{"formula": "B4HfMg", "sg": "Immm", "xc": "r²SCAN", "net magnetization [μB/atom]": 0.00}
{"formula": "NZnZr2", "sg": "Cmcm", "xc": "r²SCAN", "net magnetization [μB/atom]": 0.00}
{"formula": "orthorhombic BeN2Si", "sg": "Pna21", "case": "temperature: 300", "xc": "r²SCAN", "phonon thermal conductivity κ_ph in the direction where it is highest, from the Boltzmann equation with r2SCAN at room temperature [W/m·K]": 147.63, "average LTC at room temperature excluding isotope scattering, from r2SCAN Boltzmann transport calculations [W/m·K]": 150.67, "fractional four-phonon contribution to the inverse lifetime of heat-carrying phonons at room temperature from Boltzmann transport theory at the r2SCAN level [%]": 1.8, "phonon mean free path at 50% cumulative lattice thermal conductivity at room temperature (BTE, r2SCAN) [nm]": 194.9, "lattice contribution to the thermal conductivity along a at room temperature (Boltzmann transport, r2SCAN functional) [W/m·K]": 147.26, "phonon thermal conductivity along b at room temperature from r²SCAN Boltzmann transport calculations [W/m·K]": 140.57}
{"formula": "AgInS2", "sg": "Pna21", "xc": "r²SCAN", "computed minimum vertical gap between the valence and conduction bands [eV]": 0.97, "experimental value": "band gap = 1.98 eV (300 K, polarized electroreflectance)"}
{"formula": "monoclinic ZrO2", "sg": "P21/c", "xc": "HSE06", "volume per atom [A^3/atom]": 11.7, "experimental value": "volume = 11.73 Å³/atom (298 K, diffraction)"}
{"formula": "Mn5Na4O12", "sg": "C2/c", "xc": "r²SCAN", "modulus of rigidity (G) [GPa]": 47, "modulus of elasticity [GPa]": 124}
{"formula": "BrSe3Te2", "sg": "P-1", "case": "(02-1) slab", "xc": "r²SCAN+rVV10", "surface energy γ [J/m²]": 0.23}
{"formula": "AgInPo4Zn2", "sg": "I-42m", "xc": "HSE06", "computed minimum vertical gap between the valence and conduction bands [eV]": 0.08}
{"formula": "Lu2O6W", "sg": "P42/mnm", "xc": "Boltzmann equation in r²SCAN", "fraction of the phonon thermal conductivity carried by interband tunneling at room temperature (r2SCAN BTE) [%]": 4.00, "highest-to-lowest directional ratio of lattice thermal conductivity κ_l at room temperature obtained by solving the BTE with r2SCAN force constants": 1.10, "lattice thermal conductivity along the least conductive direction at room temperature (r2SCAN) [W/m·K]": 10.72, "average relative linewidth ⟨Γ/ω⟩ at room temperature from the r2SCAN phonon Boltzmann equation [%]": 2.00, "directionally averaged lattice thermal conductivity κ_L at room temperature from the r2SCAN phonon BTE [W/m·K]": 11.08}
{"formula": "Ag2In2STe3", "sg": "C2", "xc": "AMSET without the carriers' screening of phonons (r²SCAN's bands fitted to HSE06's, with spin-orbit coupling)", "AMSET-calculated hole mobility μ_h at 600 K [cm²/(V s)]": 24, "maximum p-type power factor at 600 K from AMSET [μW/(cm K²)]": 12.2, "Seebeck coefficient calculated with AMSET at 600 K and a hole concentration of 10¹⁹ cm⁻³ [μV/K]": 371, "maximum p-type thermoelectric figure of merit at 600 K (assumed κ_L)": 0.49, "second-best-axis μ_p at 600 K computed with AMSET [cm²/(V s)]": 20, "1/τ_POP (holes, pure crystal, 600 K) [per ps]": 101.4}
{"formula": "Cu2GeTe4Zn", "sg": "I-4", "case": "temperature: 300, mass of: Ge, mass: 28.1", "xc": "Boltzmann equation in r²SCAN+rVV10, with Ge's mass set to 28.1", "remark": "without scattering by electrons", "directionally averaged κ_L at room temperature from the r2SCAN phonon BTE with one element's mass altered [W/m·K]": 9.86, "r2SCAN Boltzmann-transport lattice thermal conductivity κ_l along the best-conducting direction at room temperature after mass substitution on one element [W/m·K]": 10.08, "lattice thermal conductivity along the least conductive direction at room temperature (BTE, r2SCAN, one element's atomic mass modified) [W/m·K]": 9.41, "ratio of maximum to minimum directional lattice thermal conductivity at room temperature from the Boltzmann transport equation with r2SCAN and an altered atomic mass for one element": 1.07, "κ_lat (avg., isotopically pure, 300 K, r2SCAN-BTE, mass of one element modified) [W/m·K]": 10.12, "a-axis lattice thermal conductivity κ_lat at room temperature with mass substitution on one element (r2SCAN, phonon BTE) [W/m·K]": 10.08}
{"formula": "Ga3Mg2Mn", "sg": "Cmcm", "case": "(111) slab", "xc": "r²SCAN", "vacuum work function [eV]": 3.91}
{"formula": "ordered Ga0.5Al1.5O3", "sg": "R-3", "xc": "HSE06, on the structure from r²SCAN, of the electrons alone, at long wavelengths", "Δn (HSE06)": 0.013, "n_HSE06": 1.798}
{"formula": "AsRh4Sn3", "sg": "Pm", "xc": "the bands' velocities (r²SCAN, with PBEsol's spin-orbit correction)", "unscreened plasma frequency ω_p from the r²SCAN functional [eV]": 4.17}
{"formula": "GdMoB4", "sg": "Pbam", "xc": "r²SCAN", "crystal density [g cm⁻³]": 7.64, "E_hull (compound itself excluded from the hull) [meV per atom]": -33, "energy of cohesion [eV per atom]": 6.36}
{"formula": "Ir2LaO6", "sg": "P-31m", "xc": "r²SCAN", "volume per atom [A^3/atom]": 13.6}
{"formula": "MgV3O7", "sg": "Pnma", "case": "temperature: 300, grain: 20", "xc": "Boltzmann equation in PET-OMat, on a structure that the potential relaxed and DFT didn't", "remark": "without scattering by spins", "lattice thermal conductivity along the b axis at room temperature from the Boltzmann transport equation with a machine-learning potential [W/m·K]": 4.28, "c-axis κ_lat at room temperature from Boltzmann transport with a machine-learned force field [W/m·K]": 3.30, "mean phonon thermal conductivity κ_ph at room temperature and 20 nm grain size from the Boltzmann transport equation with a machine-learned interatomic potential [W/m·K]": 2.06}
{"formula": "ReTiW2", "sg": "Immm", "xc": "r²SCAN", "volume per atom [A^3/atom]": 15.5}
{"formula": "O4SiZn2-II", "xc": "DD-r²SCANH with spin-orbit coupling", "computed VBM–CBM gap [eV]": 6.48, "experimental value": "O4SiZn2 (willemite, R-3): band gap = 5.4 eV"}
{"formula": "BeCdS2", "sg": "Pna21", "xc": "r²SCANh, of the electrons alone, at long wavelengths", "Δn": 0.055, "optical refractive index": 2.267}
{"formula": "Cs6HgO2", "sg": "P-31m", "case": "(11-21) slab", "xc": "r²SCAN+rVV10", "surface energy γ [J/m²]": 0.16}
{"formula": "cubic perovskite O3SnSr", "xc": "a fit to the RPA's screening (on r²SCAN's bands)", "inverse screening length μ [Å⁻¹]": 1.44}
{"formula": "Cu2FeS4Si", "sg": "Pmn21", "xc": "r²SCAN", "net magnetization [μB/atom]": 0.00}
{"formula": "RhSiZr4", "sg": "I422", "case": "pair: Rh Si", "xc": "PET-MAD, in a cluster expansion on structures that the potential relaxed and DFT didn't", "remark": "not scaled to DFT", "chemical ordering energy from a cluster expansion fitted to a machine-learning potential and rescaled to DFT [meV per atom]": -12}
{"formula": "C2Li2", "sg": "Immm", "xc": "r²SCAN+rVV10", "net magnetization [μB/atom]": 0.00}
{"formula": "NbO6SbTi", "sg": "Cc", "xc": "r²SCAN", "ε_∞ (r2SCAN)": 5.81}
{"formula": "Cu2S2SiTe2Zn", "sg": "C2", "xc": "r²SCAN+rVV10", "volume per atom [A^3/atom]": 21.6}
{"formula": "N2TeTh2", "sg": "I4/mmm", "xc": "HSE06", "computed minimum vertical gap between the valence and conduction bands [eV]": 2.38}
{"formula": "half-Heusler MnPtSn", "sg": "F-43m", "xc": "r²SCAN", "polarization contrast in reflectance at 633 nm [points]": 0, "average interband ε_2 from 800 to 2500 nm": 17.9, "volume-normalized absorption cross-section of a small spherical particle in water, averaged over λ = 700–1350 nm [μm² per μm³]": 7.9, "volume-normalized absorption cross-section of a small spherical particle in water, averaged over λ = 400–700 nm [μm² per μm³]": 22.9}
{"formula": "Ho2O2Pb", "sg": "I4/mmm", "xc": "HSE06", "remark": "4f levels left out", "computed VBM–CBM gap [eV]": 0.00}
{"formula": "CePtZn", "sg": "Pnma", "xc": "r²SCAN+rVV10", "volume per atom [A^3/atom]": 20.2}
{"formula": "NdHfSbO6", "sg": "P312", "case": "temperature: 300, grain: 20, mass of: Nd, mass: 45.0", "xc": "Boltzmann equation in r²SCAN, with Nd's mass set to 45", "directionally averaged κ_L at room temperature from the r2SCAN phonon BTE with one element's mass altered [W/m·K]": 7.87, "r2SCAN Boltzmann-transport lattice thermal conductivity κ_l along the best-conducting direction at room temperature after mass substitution on one element [W/m·K]": 8.80, "lattice thermal conductivity along the least conductive direction at room temperature (BTE, r2SCAN, one element's atomic mass modified) [W/m·K]": 6.02, "ratio of maximum to minimum directional lattice thermal conductivity at room temperature from the Boltzmann transport equation with r2SCAN and an altered atomic mass for one element": 1.46, "κ_lat (avg., isotopically pure, 300 K, r2SCAN-BTE, mass of one element modified) [W/m·K]": 7.91, "mean fractional linewidth ⟨Γ/ω⟩ at room temperature from the phonon BTE (r2SCAN, one element assigned a different mass) [%]": 1.41}